rhombohedral BaSrPBr [R3m], neutral strontium monovacancy, 28-atom supercell; HSE12s; calculated maximum bandgap in the neighbourhood of the Fermi energy 1.048 eV; calculated HOMO-LUMO gap 0.598 eV; total spin moment per cell 2 μ_B; largest local magnetic moment (spin contribution) 0.244 μ_B
Ga5AlP2As4 [Pmm2], neutral P vacancy (site 1 of 2), 24-atom cell; HSE06; calculated maximum bandgap in the neighbourhood of the Fermi energy 0.447 eV; calculated HOMO-LUMO gap 0.000 eV
monoclinic Al2Se5 [C2/m], neutral interstitial selenium, 35-atom supercell; HSE06+D3(BJ); calculated maximum bandgap in the neighbourhood of the Fermi energy 1.283 eV; calculated HOMO-LUMO gap 1.283 eV
monoclinic MgCd5Te6 [P2], zinc-on-cadmium substitution (site 3 of 3), 1 of 10 replaced; GW (G₀W₀@HSE06); calculated maximum bandgap in the neighbourhood of the Fermi energy 1.992 eV; calculated HOMO-LUMO gap 1.992 eV
monoclinic Sn2Pt2S7Se [Pm], phosphorus-on-sulfur substitution (site 7 of 7), 1 of 14 replaced; HSE06+D3(BJ); calculated maximum bandgap in the neighbourhood of the Fermi energy 1.076 eV; calculated HOMO-LUMO gap 0.000 eV
rhombohedral GaAl5P6 [R3], neutral aluminum monovacancy (site 2 of 3), 48-atom supercell; TASK; calculated maximum bandgap in the neighbourhood of the Fermi energy 2.113 eV; calculated HOMO-LUMO gap 0.418 eV
cubic copper(I) tetracyanoborate [P-43m], zirconium-on-copper substitution, 1 of 4 replaced; HSE06; calculated maximum bandgap in the neighbourhood of the Fermi energy 2.539 eV; total spin moment per cell 1 μ_B; largest local magnetic moment (spin contribution) 0.516 μ_B
MoOCl3 [C2], neutral Cl vacancy (site 1 of 3), 30-atom cell; SCAN0 (remark: doubtful: the cell may not be fully relaxed); calculated maximum bandgap in the neighbourhood of the Fermi energy 1.227 eV; calculated HOMO-LUMO gap 1.227 eV; largest local magnetic moment (spin contribution) 1.512 μ_B
orthorhombic BaAu2SiSe4 [I222], antimony-on-silicon substitution, 1 of 4 replaced; MS1 (remark: doubtful: a missing or small moment may come from starting with too little spin, or none); calculated maximum bandgap in the neighbourhood of the Fermi energy 0.807 eV; calculated HOMO-LUMO gap 0.000 eV
rhombohedral Ca2SCl2 [R-3m]; evGW0@r²SCAN; calculated maximum bandgap in the neighbourhood of the Fermi energy 6.704 eV; calculated HOMO-LUMO gap 6.704 eV
kesterite copper zinc germanium sulfide, sodium-on-germanium substitution, 1 of 4 replaced; HSE06; calculated maximum bandgap in the neighbourhood of the Fermi energy 1.432 eV; calculated HOMO-LUMO gap 0.000 eV; vs measured: undoped Cu2ZnGeS4 (I-4): band gap 2.25 eV (single crystal, spectroscopic ellipsometry at room temperature)
monoclinic Rb4AuI2Cl [P2/m]; GW (G₀W₀@PBEsol); calculated maximum bandgap in the neighbourhood of the Fermi energy 5.385 eV; calculated HOMO-LUMO gap 5.385 eV
perovskite YGaO3 [Pnma], Ge substituting for O (4-fold site), 1 in 24; HSE06; calculated maximum bandgap in the neighbourhood of the Fermi energy 2.628 eV; calculated HOMO-LUMO gap 2.628 eV
pyrochlore lanthanum stannate; DD-r²SCANH; calculated maximum bandgap in the neighbourhood of the Fermi energy 5.572 eV; calculated HOMO-LUMO gap 5.572 eV; vs measured: band gap 4.3 eV (pyrochlore)
cubic Ag3SO4F [P-43m], cadmium-on-silver substitution, 1 of 12 replaced; TASK; calculated maximum bandgap in the neighbourhood of the Fermi energy 1.925 eV; calculated HOMO-LUMO gap 0.000 eV
triclinic GeSbF5 [P1]; optPBE-vdW; calculated maximum bandgap in the neighbourhood of the Fermi energy 4.441 eV; calculated HOMO-LUMO gap 4.441 eV
orthorhombic lithium thiophosphate [Pmn21], bromine-on-sulfur substitution (site 2 of 3), 1 of 16 replaced; GW (G₀W₀@r²SCAN); calculated maximum bandgap in the neighbourhood of the Fermi energy 2.379 eV; calculated HOMO-LUMO gap 2.379 eV
Na2Li2SrP2 [R-3m], neutral Na-on-Li antisite, 49-atom cell; HSE06; calculated maximum bandgap in the neighbourhood of the Fermi energy 1.799 eV; calculated HOMO-LUMO gap 1.799 eV
rhombohedral Te4O9 [R-3], bromine-on-tellurium substitution (6-fold site), 1 of 8 replaced; r²SCAN+rVV10; calculated maximum bandgap in the neighbourhood of the Fermi energy 2.137 eV; calculated HOMO-LUMO gap 0.172 eV
AgInSe2O8 [C2/m], neutral O vacancy (site 1 of 3), 36-atom cell; GW (G₀W₀@r²SCAN); calculated maximum bandgap in the neighbourhood of the Fermi energy 4.005 eV; calculated HOMO-LUMO gap 4.005 eV
tetragonal K5PdO2Br [P4/mmm], cesium-on-potassium substitution (10-fold site), 1 of 20 replaced; PBE0-1/3; calculated maximum bandgap in the neighbourhood of the Fermi energy 2.918 eV; calculated HOMO-LUMO gap 2.918 eV
monoclinic ordered InSe0.75S0.25 [Pm], neutral sulfur monovacancy, 32-atom supercell; GW (G₀W₀@r²SCAN); calculated maximum bandgap in the neighbourhood of the Fermi energy 1.249 eV; calculated HOMO-LUMO gap 1.249 eV
hexagonal Ba2TlPCl2 [P-6m2]; PBEsol; calculated maximum bandgap in the neighbourhood of the Fermi energy 0.607 eV; calculated HOMO-LUMO gap 0.607 eV
wolframite-type gallium tantalate, zirconium-on-gallium substitution, 25% Zr substitution; MVS; calculated maximum bandgap in the neighbourhood of the Fermi energy 4.078 eV; calculated HOMO-LUMO gap 0.000 eV; vs measured: undoped GaTaO4 (P2/c): band gap 4.61 eV (powder, diffuse reflectance)
normal spinel magnesium aluminate, copper-on-magnesium substitution, 25% Cu substitution; DD-r²SCANH (remark: doubtful: the cells may differ in a second way, such as a distortion that only some of them made, so their differences needn't come from the stated change); calculated maximum bandgap in the neighbourhood of the Fermi energy 6.409 eV; calculated HOMO-LUMO gap 6.409 eV
Si2SSe3 [Cm], Te substituting for Se (site 1 of 3), 1 in 24; M08-HX; calculated maximum bandgap in the neighbourhood of the Fermi energy 5.265 eV; calculated HOMO-LUMO gap 5.265 eV
triclinic InAl3P2As2 [P1]; LDA; calculated maximum bandgap in the neighbourhood of the Fermi energy 0.963 eV; calculated HOMO-LUMO gap 0.963 eV
Re2SSeTe2, sheet; HSE06; calculated maximum bandgap in the neighbourhood of the Fermi energy 1.752 eV; calculated HOMO-LUMO gap 1.752 eV
scheelite-type YVO4 [I41/a], Ni substituting for V, 25% Ni; PBEsol+SOC (remark: doubtful: the run may have ended in a false, metastable or unconverged electronic or spin state); calculated maximum bandgap in the neighbourhood of the Fermi energy 1.597 eV; calculated HOMO-LUMO gap 0.000 eV; vs measured: undoped YVO4 (I41/amd): band gap 3.5 eV
Cs4Au2AsBi [Amm2], neutral As vacancy, 32-atom cell; r²SCAN0 (remark: doubtful); calculated maximum bandgap in the neighbourhood of the Fermi energy 0.956 eV; total spin moment per cell 1 μ_B
monoclinic Cd3AsCl2Br [Pm], neutral bromine monovacancy, 28-atom supercell; LDA; calculated maximum bandgap in the neighbourhood of the Fermi energy 0.705 eV; calculated HOMO-LUMO gap 0.000 eV
tetragonal In2GaAlSb4 [P-4m2], neutral gallium-on-indium antisite defect, 32-atom supercell; r2SCAN; calculated maximum bandgap in the neighbourhood of the Fermi energy 0.375 eV; calculated HOMO-LUMO gap 0.375 eV